Compound  Symmetry  Theory  Result  observed
hexagonal Eu-Ag compound EuAg₅  P6/mmm  r²SCAN  volume 21 Å³/atom  volume = 21.17 Å³/atom (diffraction)
cubic nickel vanadium sulfide Ni₃VS₄  P4̄3m  HSE06  sizes of the largest moments within atomic spheres (Ni) 0.94 μB; sizes of the largest moments within atomic spheres (V) 0.13 μB  -
NaLiTeF6  P42nm  r²SCAN  mean electron mass 5.70 m_e  -
tetragonal La-Au-Zn-Ga compound La₂Au₃Zn₄Ga  P4̄m2  r²SCAN  interband ε2 (0.5 eV) 95; interband ε2 (0.75 eV) 55; interband ε2 (1 eV) 34; interband ε2 (1.25 eV) 29; interband ε2 (1.5 eV) 22; interband ε2 (2 eV) 14  -
rhombohedral barium platinum sulfide Ba₆Pt₂S  R3̄  r²SCAN  states at the Fermi level per eV per atom of its element (Ba 5d) 0.77; states at the Fermi level per eV per atom of its element (Pt 5d) 0.058; states at the Fermi level per eV per atom of its element (S 3p) 0.15  -
orthorhombic Zr-Co compound Zr₃Co  Cmcm  r²SCAN  net moment 0.0 μB/atom  -
tetragonal SnNaCs₂OF₅  I4mm  r2SCAN shifted to the HSE06 gap  onset of direct absorption at 1 per μm 4.79 eV; computed onset above band gap 0.16 eV; onset of direct absorption at 10 per μm 7.38 eV; direct absorption at 589 nm 0.00 per μm; efficiency of an ideal solar cell 0.5 μm thick by direct absorption 0.0 %  -
orthorhombic tantalum vanadium boride TaVB₂  Amm2  r²SCAN  mean Bader charge (Ta) 1.18 e; mean Bader charge (V) 1.04 e; mean Bader charge (B) -1.11 e  -